Q: What does HSE12s give for a trigonal CaAu₂AgZn₂(11-20) slab (space group P-3m1, #164) (film thickness 8.9 Å)?
A: The calculated energy band gap is 0.00 eV.

Task: estimate the evGW0@r²SCAN result for orthorhombic Ca₂Mg₂SiGe (space group Imma, #74) (remark: doubtful).
Answer: calculated energy band gap 0.65 eV

Q: What does hybrid DFT (HSE06) give for trigonal NiAuSnSb (space group P3m1, #156)?
A: The calculated energy band gap is 0.00 eV.

Task: estimate the hybrid DFT (HSE06) result for a rhombohedral CaMgAu₄In₂(11-20) slab (space group R-3m, #166) (film thickness 4.8 Å).
Answer: calculated energy band gap 0.00 eV

Task: estimate the r²SCAN+SOC result for tetragonal V₂MoSi (space group P4₂/mmc, #131).
Answer: calculated energy band gap 0.00 eV

Q: What does PBEsol+SOC give for the (100) surface of UBC (space group Cmcm) (3.6 Å film)?
A: The calculated energy band gap is 0.00 eV.

Task: estimate the HISS result for the (110) surface of Co4AgAl5 (space group P4/mmm) (4.0 Å film).
Answer: calculated energy band gap 0.00 eV

Q: What does DFT (r2SCAN) give for an orthorhombic Ni₅Sn(100) slab (space group Cmmm, #65) (film thickness 7.3 Å)?
A: The calculated energy band gap is 0.00 eV.

Task: estimate the hybrid DFT (HSE06) result for tetragonal MgBePb₂P₄ (space group I-4, #82).
Answer: calculated energy band gap 0.93 eV

Task: estimate the hybrid DFT (HSE06) result for a monoclinic Sr₂Mn₂SnO₈(110) slab (space group C2/m, #12) (film thickness 15.5 Å).
Answer: calculated energy band gap 2.87 eV

Task: estimate the DFT (PBEsol) result for a monoclinic Zr₅NO₂(110) slab (space group C2/c, #15) (film thickness 9.8 Å).
Answer: calculated energy band gap 0.00 eV

Q: What does DFT (PBEsol) give for a cubic Ti₆Ga₂O(111) slab (space group Fm-3m, #225) (film thickness 4.6 Å)?
A: The calculated energy band gap is 0.00 eV.

Task: estimate the hybrid DFT (HSE06) result for a tetragonal SrMnRhGe₂(100) slab (space group I-4m2, #119) (film thickness 6.2 Å).
Answer: calculated energy band gap 0.00 eV

Task: estimate the DFT (PBEsol) result for a hexagonal Sr₆SiSn₂(10-10) slab (space group P-62m, #189) (film thickness 7.5 Å).
Answer: calculated energy band gap 0.00 eV

Q: What does hybrid DFT (HSE06) give for an orthorhombic YNiGa(010) slab (space group Pnma, #62) (film thickness 6.4 Å)?
A: The calculated energy band gap is 0.00 eV.

Task: estimate the hybrid DFT (HSE06) result for In4GaAs5 (space group I4/m).
Answer: calculated energy band gap 0.00 eV
Measurements on In0.8Ga0.2As (alloy, zinc blende, F-43m) find a band gap of 0.56 eV (film, 77 K, photoluminescence).

Task: estimate the HSEsol result for a (010) film of Ca2MnO4 (about 14 Å thick (on the ordered crystal's own axes)).
Answer: calculated energy band gap 2.83 eV

Q: What does r²SCAN+rVV10 give for a rhombohedral Ti₂Pt₃Cu₃(10-10) slab (space group R32, #155) (film thickness 4.0 Å)?
A: The calculated energy band gap is 0.00 eV.

Q: What does DFT (r2SCAN) give for a monoclinic Pt₅Ge(110) slab (space group C2/m, #12) (film thickness 4.5 Å)?
A: The calculated energy band gap is 0.00 eV.

Task: estimate the r²SCAN+D3(BJ)-ATM result for a rhombohedral Ba₄SiGe(11-20) slab (space group R-3m, #166) (film thickness 5.5 Å).
Answer: calculated energy band gap 0.24 eV

Q: What does r²SCAN+SOC give for a hexagonal LaIrGe(11-20) slab (space group P6₃/mmc, #194) (film thickness 4.3 Å)?
A: The calculated energy band gap is 0.00 eV.
Experimentally, bulk LaIrGe (tI12 (LaPtSi), I41md) has a band gap of 0 eV (a metal, no gap).

Q: What does EV93 give for a rhombohedral GeHfO₃(11-20) slab (space group R3m, #160) (film thickness 11.5 Å)?
A: The calculated energy band gap is 2.79 eV.

Q: What does DFT (r2SCAN) give for a tetragonal MgAl₂GeN₄(100) slab (space group I-42m, #121) (film thickness 6.8 Å) (remark: doubtful: the gap is so narrow that the bands may be crossed or inverted)?
A: The calculated energy band gap is 0.07 eV.

Q: What does SOGGA give for monoclinic Pd₂Cu₄Ag (space group Cm, #8)?
A: The calculated energy band gap is 0.00 eV.